vacancy-ordered double perovskite dipotassium hexabromoplatinate in Fm-3m, no. 225 by DFT (LDA) → atomic volume 27.7 A^3/atom [experiment: volume 30.80 Å³/atom (diffraction)]